According to PBEsol, cubic Co3NiSi8 (space group Pm-3m, No. 221) has a bulk modulus of 190 GPa. According to PET-OMAD-S (machine-learned potential), A15 trichromium silicide has a bulk modulus of 244 GPa. According to PBEsol, wurtzite aluminum nitride (space group P63mc, No. 186) ((10-10) biaxial strain, ε = +0.5%) has a bulk modulus of 197 GPa. Experiment gives unstrained AlN (P63mc) a bulk modulus of 205 GPa. At the PET-OMAD-S (machine-learned potential) level, Hf3ZrC4 (space group Pm-3m) shows a bulk modulus of 223 GPa. According to PBEsol, delafossite silver indium oxide (space group R-3m, No. 166) ((0001) biaxial strain, ε = +1%) has a bulk modulus of 119 GPa. According to LDA, galena (PbS) (space group Fm-3m) (started as Pmmn) has a bulk modulus of 67 GPa. As measured, it has a bulk modulus of 52.9 GPa. At the PBEsol level, rhombohedral magnesium germanium nitride (space group R3m, No. 160) ((0001) biaxial strain, ε = -1.5%) shows a bulk modulus of 153 GPa. At the r2SCAN level, cubic aluminum (space group Fm-3m, No. 225) shows a bulk modulus of 95 GPa. In experiments on Al (Fm-3m), the bulk modulus is 75 GPa (adiabatic). According to PBEsol, CuAu-ordered In0.5Ga0.5P (space group P-4m2, No. 115) ((001) biaxial strain, ε = +3%) has a bulk modulus of 66 GPa. At the PBEsol level, MgZn2SSe2 (space group I-4m2) shows a bulk modulus of 63 GPa. According to LDA, rhombohedral LiYTe2 (space group R-3m, No. 166) has a bulk modulus of 40 GPa. According to PBEsol, cubic NaLi2Sb (space group Fm-3m, No. 225) has a bulk modulus of 31 GPa. At the PBEsol level, tetragonal CaAl2Se4 (space group I-4, No. 82) shows a bulk modulus of 29 GPa. According to PET-OMAD-S (machine-learned potential), trigonal ordered AlP0.5As0.5 (space group P3m1, No. 156) has a bulk modulus of 74 GPa. At the PET-OMAD-S (machine-learned potential) level, hexagonal LaGa2 (space group P6/mmm, No. 191) shows a bulk modulus of 67 GPa. At the PBEsol level, rhombohedral cadmium germanium nitride (space group R-3m, No. 166) shows a bulk modulus of 189 GPa.